First-principles data

Calculations on TiO$_{2}$-II [Pbcn] with DFT (PBE) yield a calculated density of 4.216 g/cc, a nearest-neighbor distance averaged over all atoms of 1.877 Å, a unit cell dimension a of 4.580 Å, a length of lattice vector b of 5.576 Å, a cell length c of 4.927 Å and a shortest Ti–X distance (X any atom) of 1.877 Å. As measured, it has a density of 4.33 g/cm³ (columbite TiO2-II) and a = 4.531, b = 5.501, c = 4.906 Å (powder, on the paper's own axes).
With r2SCAN+D3(BJ), we obtain for trigonal Al$_{3}$B$_{5}$As$_{8}$ [P3m1] a calculated density of 4.546 g/cc, a nearest-neighbor distance averaged over all atoms of 2.124 Å, a unit cell dimension a of 3.413 Å, a cell length c of 26.59 Å and an As-site bond distance averaged over the first neighbor shell of 2.250 Å.
With DFT (PBEsol), we obtain for TaNi6Ge3Si3 [P-6m2] a calculated density of 8.685 g/cc, a nearest-neighbor distance averaged over all atoms of 2.399 Å, a unit cell dimension a of 4.912 Å, a cell length c of 7.642 Å and a ⟨d⟩ from the Ta site to its 20 NNs of 2.969 Å.
With DFT (PBEsol), we obtain for orthorhombic W$_{2}$GeSiO$_{8}$ [Cmmm] a calculated density of 8.360 g/cc, a nearest-neighbor distance averaged over all atoms of 1.847 Å, a unit cell dimension a of 6.415 Å, a length of lattice vector b of 6.624 Å, a cell length c of 5.575 Å and a ⟨d⟩ from the W site to its 6 NNs of 2.022 Å.